Calculated properties

Formula & Space group & expt. & Method & K0 [GPa] \\
\hline
CeThO4 & P-3m1 & - & r2SCAN+rVV10 & 176 \\
Lu3ZnPO3F2 & R-3m & - & r2SCAN meta-GGA & 137 \\
gallium(III) telluride & C222_1 & - & r2SCAN+rVV10 & 34 \\
MgScZrN3 & P3112 & - & r2SCAN meta-GGA & 203 \\
Pd5ZnI & P4/mmm & - & r2SCAN meta-GGA & 107 \\
Re4TcC3 & P63/mmc & - & r2SCAN meta-GGA & 411 \\
ordered Cd0.75Zn0.25O & Pmn2_1 & - & r2SCAN meta-GGA & 116 \\
InSeCl & P21/c & - & r2SCAN+rVV10 & 25 \\
CaCdHf2O6 & Pmc21 & - & r2SCAN meta-GGA & 179 \\
1T-zirconium disulfide & - & bulk modulus 32.7 GPa (powder, synchrotron XRD without pressure medium) & r2SCAN+D4 & 34 \\
In9Sn7PTe15 & R-3m & - & r2SCAN+rVV10 & 48 \\
α-Ta5Si3 & I4/mcm & - & r2SCAN meta-GGA & 230 \\